DFT results

Task: estimate the GGA-PBE result for VWO<sub>4</sub> (#65).
Answer: D<sub>calc</sub> 7.613 g/cm³, ⟨d<sub>NN</sub>⟩ 1.967 Å, lattice parameter along the a axis 6.645 Å, cell parameter along the b axis 6.855 Å, lattice parameter c 2.862 Å and mean distance d<sub>avg</sub> of the 6 nearest atoms from the W site 1.997 Å

Task: estimate the LDA result for Zn4GeSi3As8 (P-4).
Answer: D<sub>calc</sub> 4.996 g/cm³, ⟨d<sub>NN</sub>⟩ 2.377 Å, lattice parameter along the a axis 5.564 Å, lattice parameter c 10.93 Å and avg. 1NN shell distance (As site) 2.388 Å

Q: What does GGA-PBEsol give for SmLaRh2Ni2 (Imm2)?
A: The D<sub>calc</sub> is 10.23 g/cm³, the ⟨d<sub>NN</sub>⟩ is 2.706 Å, the lattice parameter along the a axis is 5.061 Å, the cell parameter along the b axis is 5.384 Å, the lattice parameter c is 7.297 Å and the mean distance d<sub>avg</sub> of the 6 nearest atoms from the Ni site is 2.574 Å.

Q: What does PBE+D3(BJ) give for ordered In<sub>0.5</sub>Ga<sub>0.5</sub>S (#187)?
A: The D<sub>calc</sub> is 4.348 g/cm³, the ⟨d<sub>NN</sub>⟩ is 2.441 Å, the lattice parameter along the a axis is 3.729 Å, the lattice parameter c is 15.78 Å and the mean distance d<sub>avg</sub> of the 3 nearest atoms from the S site is 2.441 Å.

Task: estimate the GGA-PBE result for Sn2HfTiO6 (Pmm2).
Answer: D<sub>calc</sub> 6.642 g/cm³, ⟨d<sub>NN</sub>⟩ 2.012 Å, lattice parameter along the a axis 3.980 Å, cell parameter along the b axis 7.882 Å, lattice parameter c 4.462 Å and mean distance d<sub>avg</sub> of the 8 nearest atoms from the Sn site 2.659 Å

Q: What does GGA-PBE give for Mo<sub>3</sub>TaN<sub>4</sub> (#164)?
A: The D<sub>calc</sub> is 10.61 g/cm³, the ⟨d<sub>NN</sub>⟩ is 2.174 Å, the lattice parameter along the a axis is 2.871 Å, the lattice parameter c is 11.50 Å and the mean distance d<sub>avg</sub> of the 6 nearest atoms from the Ta site is 2.251 Å.

Task: estimate the GGA-PBE result for fluorite-type SnO<sub>2</sub> (#225).
Answer: D<sub>calc</sub> 7.330 g/cm³, ⟨d<sub>NN</sub>⟩ 2.230 Å, lattice parameter along the a axis 5.150 Å and mean distance d<sub>avg</sub> of the 8 nearest atoms from the Sn site 2.230 Å
When SnO2 (P42/mnm) is measured, the density is 6.99 g/cm³.

Q: What does GGA-PBE give for K2NiF4-type MgK<sub>2</sub>F<sub>4</sub>?
A: The D<sub>calc</sub> is 2.732 g/cm³, the ⟨d<sub>NN</sub>⟩ is 2.206 Å, the lattice parameter along the a axis is 4.034 Å, the lattice parameter c is 13.34 Å and the mean distance d<sub>avg</sub> of the 6 nearest atoms from the Mg site is 2.021 Å.
In experiments on MgK2F4 (I4/mmm), the density is 2.88 g/cm³ (pycnometry) and a = 3.977, c = 13.16 Å (tetragonal).

Task: estimate the GGA-PBEsol result for PbGe<sub>3</sub> (#186).
Answer: D<sub>calc</sub> 6.552 g/cm³, ⟨d<sub>NN</sub>⟩ 2.538 Å, lattice parameter along the a axis 4.208 Å, lattice parameter c 14.05 Å and mean distance d<sub>avg</sub> of the 4 nearest atoms from the Pb site 2.675 Å

Q: What does GGA-PBEsol give for MnNi (#123) (remark: doubtful: the run may have ended in a false, metastable or unconverged electronic or spin state)?
A: The D<sub>calc</sub> is 8.612 g/cm³, the ⟨d<sub>NN</sub>⟩ is 2.478 Å, the lattice parameter along the a axis is 2.478 Å, the lattice parameter c is 3.569 Å and the mean distance d<sub>avg</sub> of the 12 nearest atoms from the Ni site is 2.493 Å.
In the lab, it shows a = 2.61, c = 3.49 Å (diffraction).

Task: estimate the rev-vdW-DF2 result for ordered BaGeS<sub>1.5</sub>Se<sub>1.5</sub> (#12).
Answer: D<sub>calc</sub> 5.068 g/cm³, ⟨d<sub>NN</sub>⟩ 2.761 Å, lattice parameter along the a axis 13.53 Å, cell parameter along the b axis 3.970 Å, lattice parameter c 9.271 Å and β (conventional cell) 97.82 °

Q: What does GGA-PBE give for Hf<sub>3</sub>Mg<sub>2</sub>Ba<sub>3</sub>As<sub>10</sub> (#38)?
A: The D<sub>calc</sub> is 6.421 g/cm³, the ⟨d<sub>NN</sub>⟩ is 2.695 Å, the lattice parameter along the a axis is 6.343 Å, the cell parameter along the b axis is 15.81 Å, the lattice parameter c is 9.000 Å and the avg. 1NN shell distance (As site) is 2.987 Å.

Task: estimate the r²SCAN result for Cs3RbLi2In2I12 (R3m).
Answer: D<sub>calc</sub> 4.431 g/cm³, ⟨d<sub>NN</sub>⟩ 3.164 Å, lattice parameter along the a axis 8.346 Å, lattice parameter c 41.94 Å and mean distance d<sub>avg</sub> of the 2 nearest atoms from the I site 2.962 Å

Q: What does GGA-PBE give for Al<sub>3</sub>Ga<sub>2</sub>N<sub>4</sub>As (#160)?
A: The D<sub>calc</sub> is 4.489 g/cm³, the ⟨d<sub>NN</sub>⟩ is 1.980 Å, the lattice parameter along the a axis is 3.252 Å, the lattice parameter c is 42.56 Å and the mean distance d<sub>avg</sub> of the 4 nearest atoms from the N site is 1.966 Å.

Q: What does GGA-PBE give for Na2LiInP2 (P-4m2)?
A: The D<sub>calc</sub> is 3.032 g/cm³, the ⟨d<sub>NN</sub>⟩ is 2.734 Å, the lattice parameter along the a axis is 4.214 Å, the lattice parameter c is 7.082 Å and the mean distance d<sub>avg</sub> of the 12 nearest atoms from the Li site is 2.977 Å.

Task: estimate the GGA-PBE result for ZnHgSiTe<sub>4</sub> (#82).
Answer: D<sub>calc</sub> 5.702 g/cm³, ⟨d<sub>NN</sub>⟩ 2.616 Å, lattice parameter along the a axis 6.403 Å, lattice parameter c 11.43 Å and mean distance d<sub>avg</sub> of the 3 nearest atoms from the Te site 2.705 Å

Q: What does r²SCAN give for Be2HgZn3S6 (P3m1)?
A: The D<sub>calc</sub> is 4.474 g/cm³, the ⟨d<sub>NN</sub>⟩ is 2.243 Å, the lattice parameter along the a axis is 3.727 Å, the lattice parameter c is 18.74 Å and the mean distance d<sub>avg</sub> of the 4 nearest atoms from the Be site is 2.207 Å.

Q: What does r²SCAN give for GeTe (P63/mmc)?
A: The D<sub>calc</sub> is 4.973 g/cm³, the ⟨d<sub>NN</sub>⟩ is 2.917 Å, the lattice parameter along the a axis is 5.052 Å, the lattice parameter c is 6.050 Å and the mean distance d<sub>avg</sub> of the 5 nearest atoms from the Ge site is 2.960 Å.
Experiment gives GeTe (R3m) a density of 6.14 g/cm³.

Task: estimate the GGA-PBEsol result for Ti<sub>2</sub>PbSrO<sub>6</sub> (#225).
Answer: D<sub>calc</sub> 6.749 g/cm³, ⟨d<sub>NN</sub>⟩ 2.118 Å, lattice parameter along the a axis 7.823 Å and mean distance d<sub>avg</sub> of the 12 nearest atoms from the Pb site 2.766 Å

Q: What does LDA give for Au<sub>5</sub>Sb (#155)?
A: The D<sub>calc</sub> is 17.09 g/cm³, the ⟨d<sub>NN</sub>⟩ is 2.862 Å, the lattice parameter along the a axis is 5.181 Å, the lattice parameter c is 13.87 Å and the mean distance d<sub>avg</sub> of the 12 nearest atoms from the Sb site is 2.947 Å.

Task: estimate the GGA-PBE result for Cu.
Answer: D<sub>calc</sub> 8.800 g/cm³, ⟨d<sub>NN</sub>⟩ 2.569 Å, lattice parameter along the a axis 3.633 Å and mean distance d<sub>avg</sub> of the 12 nearest atoms from the Cu site 2.569 Å
Experiment gives it a density of 8.93 g/cm³ (cubic, 298 K) and a = 3.61 Å (cubic).

Q: What does GGA-PBEsol give for SnSiC2 (P63mc) (P3m1 order with 50% unlike pairs)?
A: The D<sub>calc</sub> is 5.437 g/cm³ and the ⟨d<sub>NN</sub>⟩ is 1.955 Å.

Task: estimate the LDA result for zinc-blende Si<sub>0.5</sub>Ge<sub>0.5</sub> (remark: doubtful).
Answer: D<sub>calc</sub> 4.033 g/cm³, ⟨d<sub>NN</sub>⟩ 2.379 Å, lattice parameter along the a axis 5.495 Å and mean distance d<sub>avg</sub> of the 4 nearest atoms from the Ge site 2.379 Å

Q: What does rev-vdW-DF2 give for TaReTe4 (P-6m2)?
A: The D<sub>calc</sub> is 9.311 g/cm³, the ⟨d<sub>NN</sub>⟩ is 2.753 Å, the lattice parameter along the a axis is 3.656 Å, the lattice parameter c is 13.52 Å and the mean distance d<sub>avg</sub> of the 6 nearest atoms from the Ta site is 2.797 Å.

Task: estimate the GGA-PBEsol result for HfMgH<sub>3</sub> (#63).
Answer: D<sub>calc</sub> 6.825 g/cm³, ⟨d<sub>NN</sub>⟩ 1.955 Å, lattice parameter along the a axis 3.172 Å, cell parameter along the b axis 12.30 Å, lattice parameter c 5.132 Å and mean distance d<sub>avg</sub> of the 7 nearest atoms from the Hf site 1.997 Å

Q: What does GGA-PBEsol give for RuPdIr2Ge4 (Pm)?
A: The D<sub>calc</sub> is 12.04 g/cm³, the ⟨d<sub>NN</sub>⟩ is 2.474 Å, the lattice parameter along the a axis is 5.704 Å, the cell parameter along the b axis is 3.311 Å, the lattice parameter c is 6.446 Å and the β (conventional cell) is 90.33 °.

Q: What does GGA-PBEsol give for KH<sub>2</sub>OCl (#63)?
A: The D<sub>calc</sub> is 1.715 g/cm³, the ⟨d<sub>NN</sub>⟩ is 1.568 Å, the lattice parameter along the a axis is 8.463 Å, the cell parameter along the b axis is 9.410 Å, the lattice parameter c is 9.003 Å and the mean distance d<sub>avg</sub> of the 2 nearest atoms from the K site is 2.730 Å.

Q: What does GGA-PBEsol give for Cd<sub>2</sub>BaP<sub>2</sub> (#164)?
A: The D<sub>calc</sub> is 5.689 g/cm³, the ⟨d<sub>NN</sub>⟩ is 2.756 Å, the lattice parameter along the a axis is 4.374 Å, the lattice parameter c is 7.470 Å and the mean distance d<sub>avg</sub> of the 4 nearest atoms from the P site is 2.667 Å.
When it is measured, a = 4.402 Å (powder, Guinier X-ray diffraction).

Task: estimate the GGA-PBEsol result for Sc<sub>2</sub>GeSiO<sub>7</sub> (#8).
Answer: D<sub>calc</sub> 3.824 g/cm³, ⟨d<sub>NN</sub>⟩ 1.753 Å, cell parameter along the b axis 8.612 Å, lattice parameter c 4.823 Å, β (conventional cell) 102.4 ° and mean distance d<sub>avg</sub> of the 6 nearest atoms from the Sc site 2.120 Å

Task: estimate the GGA-PBEsol result for InYOSe (#160).
Answer: D<sub>calc</sub> 5.489 g/cm³, ⟨d<sub>NN</sub>⟩ 2.520 Å, lattice parameter along the a axis 3.705 Å, lattice parameter c 22.80 Å and mean distance d<sub>avg</sub> of the 6 nearest atoms from the In site 3.270 Å

Q: What does PBE+D3(BJ) give for In2B4N5As (P3m1)?
A: The D<sub>calc</sub> is 5.025 g/cm³, the ⟨d<sub>NN</sub>⟩ is 1.780 Å, the lattice parameter along the a axis is 2.634 Å, the lattice parameter c is 22.99 Å and the mean distance d<sub>avg</sub> of the 3 nearest atoms from the In site is 2.495 Å.

Task: estimate the GGA-PBE result for Al<sub>5</sub>W<sub>3</sub> (#123).
Answer: D<sub>calc</sub> 9.236 g/cm³, ⟨d<sub>NN</sub>⟩ 2.718 Å, lattice parameter along the a axis 3.844 Å, lattice parameter c 8.350 Å and mean distance d<sub>avg</sub> of the 12 nearest atoms from the W site 2.798 Å